First-principles data

crystal  symmetry  system  experimental value  theory  remark  result
trigonal In₂AsP  P3m1  (112̄0)-oriented surface, 8.4 Å thick film  -  r²SCAN  -  EA 3.86 eV
monoclinic BiSb₃Te₆  Cm  neutral antisite bismuth on the antimony sublattice (site 3 of 3), 30-atom supercell, referenced to the pure elements  -  PET-OMat-S (machine-learned potential)  doubtful: it includes the strain energy of another functional's geometry  formation enthalpy -0.17 eV
triclinic MgCdZn₄O₆  P1  substitutional nitrogen on the oxygen site (site 2 of 6), site fraction 1/12  -  GGA-PBE  doubtful: the moment doesn't fit the electron count, so bands are partly filled on this k-mesh  total spin moment m_s of the cell 0.878 μ_B; largest atomic spin magnetic moment 0.272 μ_B
monoclinic AlNi  C2/m  -  AlNi (Pm-3m): formation enthalpy = -118 kJ/mol  GGA-PBEsol  -  E_form -0.59 eV/atom
anticotunnite Na₂S  -  (001)-oriented surface, 16.6 Å thick film  -  GGA-PBEsol  -  ionization potential 3.95 eV
monoclinic Ta₃Ge₅Si  C2  -  -  r2SCAN+D3(BJ)  -  mean density of states in a window of roughly ±0.4 eV centred on E_F 0.305 states/eV per atom
rhombohedral Pb₄SnS₂Te₃  R3̄m  (112̄0)-oriented surface, 8.8 Å thick film  -  BLYP  doubtful: it includes the strain energy of another functional's geometry  surface formation energy 0.01 J/m^2
rhombohedral Au₉Cd₃Sn₂Pb  R3  -  -  GGA-PBEsol  -  mean density of states in a window of roughly ±0.4 eV centred on E_F 0.301 states/eV per atom
2H-TaS₂  P6₃/mmc  -  volume = 19.18 Å³/atom (diffraction)  PBE+D3(BJ)  -  atomic volume 18.9 Å^3/atom
Li4Sc2BiSbS8  P-1  -  -  LAK  -  harmonic mean of the directional hole effective masses 0.509 m_0
trigonal Ge₂SbAsTe₅  P3m1  neutral antisite arsenic on the germanium sublattice (site 2 of 2), 36-atom supercell, referenced to the pure elements  -  LDA  doubtful: it includes the strain energy of another functional's geometry  formation enthalpy 0.60 eV
SnSSe  P63mc  sheet, 1 layer  -  LDA+SOC  doubtful  ionization potential 6.33 eV